{"compound": "ordered W₀.₅Mo₀.₅Te₂", "system": "free-standing 2D crystal", "method": "PBEsol", "remark": "doubtful", "CBM effective mass [m0]": 0.50}
{"compound": "Bi2Sb2Se3STe2", "space_group": "R3m", "method": "r2SCAN+rVV10", "CBM effective mass [m0]": 0.15}
{"compound": "Cs₂Pb₂ClBr₅", "space_group": "Fmm2", "method": "r2SCAN", "CBM effective mass [m0]": 0.25}
{"compound": "ordered In₀.₆Ga₀.₄P", "space_group": "R3m", "system": "-4.5% biaxial strain in the (0001) plane", "method": "r2SCAN+D3(BJ)", "CBM effective mass [m0]": 0.11}
{"compound": "bismuth(III) telluride", "system": "free-standing 2D crystal, +3% uniaxial strain along a shortest lattice vector, other dimensions held", "method": "PBEsol", "CBM effective mass [m0]": 0.08}
{"compound": "NaCuO", "space_group": "I4/mmm", "system": "-1.5% biaxial strain in the (100) plane", "method": "PBEsol+U", "CBM effective mass [m0]": 0.62}
{"compound": "ordered Ge₀.₂₅Si₀.₇₅", "space_group": "Cm", "system": "+0.75% uniaxial strain along [100]", "method": "PBEsol", "CBM effective mass [m0]": 0.27}
{"compound": "LaBiGa₂O₆", "space_group": "P-3m1", "method": "PBE", "CBM effective mass [m0]": 0.54}
{"compound": "ordered In₀.₅Ga₀.₅N", "space_group": "P6₃mc", "system": "at 8 GPa", "method": "rSCAN", "CBM effective mass [m0]": 0.12}
{"compound": "STO", "space_group": "P4mm", "system": "-0.8% biaxial strain in the (001) plane", "measured": "SrTiO3 (Pm-3m): electron mass 1.8 mₑ (roughly, a density-of-states mass, at light doping, below 9 K, from the electronic specific heat, on Nb-doped single crystals)", "method": "r2SCAN", "CBM effective mass [m0]": 0.61}
{"compound": "InGa3Se3S", "space_group": "P3m1", "method": "r2SCAN+rVV10", "CBM effective mass [m0]": 0.17}
{"compound": "ordered MoS₁.₅Se₀.₅", "system": "free-standing 2D crystal, +0.75% uniaxial strain along a shortest lattice vector", "method": "GFN1-xTB (tight binding)", "CBM effective mass [m0]": 0.54}
{"compound": "In₂Ga₃Al₃N₈", "space_group": "Cm", "method": "PBE", "remark": "doubtful: the differences between the cells may be largely numerical noise or rounding", "CBM effective mass [m0]": 0.17}
{"compound": "manganese(II) selenide", "space_group": "R-3m", "system": "+2% biaxial strain in the (11-20) plane", "method": "r2SCAN", "CBM effective mass [m0]": 0.68}
{"compound": "Ga4AlPAs4", "space_group": "Cm", "method": "PBE", "CBM effective mass [m0]": 0.07}
{"compound": "CsIF₂", "space_group": "R-3m", "method": "PBE+D3(BJ)", "CBM effective mass [m0]": 1.07}